{"formula": "HfS6Sn2", "sg": "C2/m", "case": "at a pressure of 6 GPa", "xc": "PBE+D3(BJ)", "cell volume per atom [Å^3/atom]": 19.8}
{"formula": "w-boron nitride", "case": "+0.5% (10-10) biaxial strain", "expt.": "unstrained BN (F-43m): volume = 5.91 Å³/atom (diffraction)", "xc": "GFN1-xTB (tight binding)", "cell volume per atom [Å^3/atom]": 6.0}
{"formula": "Cu5Fe3", "sg": "Pmm2", "xc": "MACE-MPA-0 (machine-learned potential)", "cell volume per atom [Å^3/atom]": 12.0}
{"formula": "Al2AsSb", "sg": "P3m1", "xc": "RPBE", "cell volume per atom [Å^3/atom]": 27.4}
{"formula": "CaCu5-type Co5La", "sg": "P6/mmm", "case": "-2% (0001) biaxial strain", "expt.": "unstrained Co5La (P6/mmm): volume = 14.96 Å³/atom (diffraction)", "xc": "CHGNet 0.3.0 (machine-learned potential)", "cell volume per atom [Å^3/atom]": 14.2}
{"formula": "AlBN2", "sg": "Amm2", "case": "at a pressure of 2 GPa", "xc": "PBE+D3(BJ)", "cell volume per atom [Å^3/atom]": 10.2}
{"formula": "GePd6Si2", "sg": "P-62m", "xc": "SevenNet-0 (machine-learned potential)", "remark": "doubtful: it relaxed to a cell whose proportions differ from the given one's by over 8%", "cell volume per atom [Å^3/atom]": 15.0}
{"formula": "2H-gallium(II) sulfide", "expt.": "volume = 21.57 Å³/atom (diffraction)", "xc": "PBE+D3(BJ)", "cell volume per atom [Å^3/atom]": 21.5}
{"formula": "MoN2Ti3", "sg": "Imm2", "xc": "GGA-PBEsol", "cell volume per atom [Å^3/atom]": 12.2}
{"formula": "CTiW", "sg": "P3m1", "xc": "GGA-PBE", "cell volume per atom [Å^3/atom]": 12.6}
{"formula": "Bi2Sb2S3Se3", "sg": "R3m", "case": "at 4 GPa", "xc": "optB88-vdW", "cell volume per atom [Å^3/atom]": 25.5}
{"formula": "O6PbSrTi2", "sg": "P4/mmm", "case": "+1% (001) biaxial strain", "xc": "r²SCAN+rVV10", "cell volume per atom [Å^3/atom]": 12.1}
{"formula": "B6Dy4HoV2", "sg": "R-3m", "xc": "GGA-PBE", "cell volume per atom [Å^3/atom]": 16.0}
{"formula": "zincblende beryllium selenide", "sg": "F-43m", "case": "-2% uniaxial deformation along [110]", "xc": "MS2", "cell volume per atom [Å^3/atom]": 16.8}
{"formula": "IP2SrTa", "sg": "Ima2", "xc": "GGA-PBEsol", "cell volume per atom [Å^3/atom]": 26.2}
{"formula": "Hg2O (mercury(I) oxide)", "sg": "Pn-3m", "xc": "GGA-PBE", "cell volume per atom [Å^3/atom]": 24.6}
{"formula": "NbV4Si3", "sg": "I4/mcm", "xc": "rev-vdW-DF2", "cell volume per atom [Å^3/atom]": 13.7}
{"formula": "O6Si2Ti", "sg": "C2", "case": "-0.5% (100) biaxial strain", "xc": "GGA-PBEsol", "cell volume per atom [Å^3/atom]": 14.6}
{"formula": "demicheleite-(Br) (BiSBr)", "sg": "Pnma", "case": "-1.2% uniaxial strain along [001]", "expt.": "unstrained BiSBr (Pnma): volume = 26.00 Å³/atom (diffraction)", "xc": "PET-OMAD-S+D3(BJ) (machine-learned potential)", "cell volume per atom [Å^3/atom]": 24.7}
{"formula": "Sn2CSe6", "sg": "C222", "case": "at 4.5 GPa", "xc": "LDA", "cell volume per atom [Å^3/atom]": 28.2}
{"formula": "BiLi2N4Ta", "sg": "C2/m", "xc": "LDA", "cell volume per atom [Å^3/atom]": 11.2}
{"formula": "ZrMoN2", "sg": "P-3m1", "case": "+3% biaxial strain in the (11-20) plane", "xc": "GGA-PBEsol", "cell volume per atom [Å^3/atom]": 11.3}
{"formula": "InNbO4 (indium niobate)", "sg": "P-4m2", "expt.": "InNbO4 (P2/c): volume = 11.96 Å³/atom (diffraction)", "xc": "MACE-MPA-0 (machine-learned potential)", "cell volume per atom [Å^3/atom]": 11.7}
{"formula": "LuSe (lutetium monoselenide)", "sg": "P63mc", "expt.": "LuSe (Fm-3m): volume = 21.67 Å³/atom (diffraction)", "xc": "PET-OMAD-S (machine-learned potential)", "cell volume per atom [Å^3/atom]": 28.5}